Computed values

Task: estimate the HSE result for FePSe in P2_1/c, monoclinic.
Answer: theoretical Eg (direct) 1.20 eV

Q: What does HSE give for Sr2ZnTeO6 in C2/m, monoclinic?
A: The theoretical Eg (direct) is 3.51 eV and the theoretical E_gap with SO coupling is 3.52 eV.
As measured, it has a band gap of 4.14 eV (powder, 298 K, diffuse reflectance).

Q: What does HSE give for BaGa2As2O7 in R32?
A: The theoretical Eg (direct) is 5.55 eV and the theoretical E_gap with SO coupling is 5.40 eV.

Q: What does HSE give for TaMo2O6 in P4_2/mnm, tetragonal?
A: The theoretical Eg (direct) is 1.25 eV, the theoretical E_gap with SO coupling is 1.05 eV, the D_calc is 7.45 g/cm3 and the ΔE vs. competing phases is 16 meV/atom.